DFT results

Crystal	Space group	Case	Method	Remark	Result	measured
La4FeIr5	C2/m, #12	-	r2SCAN	-	G-modulus 21 GPa; Young's modulus of elasticity 60 GPa	-
Cu2GaBi2	I4/mmm, #139	-	r2SCAN	-	density 9.57 g cm⁻³; cohesive energy of the solid 2.87 eV per atom; electronic density of states at the Fermi level N(EF) 0.311 per eV per atom	-
LiLu2AgTe4	P-4, #81	-	r2SCAN+rVV10	-	ΔEf -1.20 eV per atom	-
InGaW6Te6	P-6, #174	-	r2SCAN	-	V/N 25.9 Å³/atom	-
Gd3AlO	Pm-3m, #221	-	r2SCAN	-	G-modulus 50 GPa; Young's modulus of elasticity 126 GPa	-
AgSc15O16(SeO3)8	P1, #1	-	r2SCAN	-	Young's modulus of elasticity 128 GPa	-
NaBeB3O6	C2221, #20	-	r2SCAN	-	E_hull (compound itself excluded from the hull) 73 meV per atom	-
Zn4GeTe5	Imm2, #44	-	HSE06	-	theoretical band gap Eg 1.66 eV	-
Pt3Ag	R-3m, #166	-	r2SCAN	the magnetic order is undecided	maximum on-site magnetic moment 0.18 μ_B; volume magnetization μ0M 0.06 T; absolute value of the spin polarization at EF 16 %; energy gain of the FM state over the most stable alternative spin configuration 0.0 meV per magnetic atom	-
Na13Nb4O17	P-1, #2	-	r2SCAN	-	compression modulus 73 GPa	-
Sc2V2O7	Fd-3m	-	r2SCAN+U	-	theoretical minimum direct energy gap 1.09 eV	-
HfGaAl2	I4/mmm, #139	-	RPA on RPBE's orbitals, for r2SCAN's lowest face	-	surface energy γ (RPA) 1.71 J/m2	-
cobalt sesquioxide	R-3c, #167	element: O	r2SCAN+U	-	formation energy of a surface O vacancy 2.97 eV	-
nickel chromate	Cmcm, #63	-	r2SCAN+rVV10	-	ΔEf -1.69 eV per atom	-
ZnBeS2	Pna21	-	r2SCAN, without spin-orbit coupling, over all directions	-	electron effective mass 0.51 m₀	-
CsGaS2-mC16	C2/c, #15	-	r2SCAN+rVV10	-	density 3.67 g cm⁻³; E_hull (compound itself excluded from the hull) 26 meV per atom; cohesive energy of the solid 3.75 eV per atom	-
Li13AlSi2Te4	P-4m2, #115	V_Te× defect, Te-rich	r2SCAN+rVV10	-	ΔEf 4.07 eV	-
Ca2NiF6	P-3, #147	-	r2SCAN+U+rVV10	-	G-modulus 52 GPa; Young's modulus of elasticity 135 GPa	-
Na3Ga2(PO4)3	Ia-3d	-	r2SCAN	-	V/N 10.1 Å³/atom	-
InGaTeO6	P321	-	the study of doping limits (r2SCAN, against HSE06's band edges)	-	p-type Fermi level limit above Ev 1.65 eV; n-type Fermi-level pinning position below the conduction band edge -0.77 eV	-
La7Sc	Cmmm, #65	-	r2SCAN	-	V/N 36.1 Å³/atom	-
MgTaOsIr	F-43m, #216	-	r2SCAN	-	ΔEf -0.54 eV per atom	-
Cu2Sc2O5	Pna21, #33	-	r2SCAN	-	V/N 11.2 Å³/atom	volume = 11.26 Å³/atom (diffraction)
PdPt4Au	C2/m	(001) surface	PBEsol	-	surface energy 1.33 J/m2	-
LaAl3C3	P63/mmc, #194	-	r2SCAN	-	compression modulus 150 GPa	-
cesium hexafluorovanadate(V)	R-3, #148	-	HSE06	-	theoretical band gap Eg 5.20 eV	-
Cs3Pd3In4Ga	P-6m2, #187	-	r2SCAN+rVV10	-	ΔEf -0.32 eV per atom	-
CsY10O10	I4/mmm, #139	-	r2SCAN+rVV10	-	surface energy of the most stable facet and termination 0.15 J/m2; work function of the most stable termination of the lowest-energy surface 1.93 eV	-
Ta35WN18	Cm, #8	(001)-oriented surface	PBEsol	-	surface energy 3.12 J/m2	-
Cu15BeB16PSe31	P1, #1	-	PBEsol	-	ΔEf -0.14 eV per atom	-
AgCu2TaS4	P-42m, #111	-	HSE06	-	theoretical minimum direct energy gap 3.37 eV	-
magnesium hydride	P-3m1, #164	(0001)-oriented surface	r2SCAN	-	E_vac − E_VBM 6.95 eV	-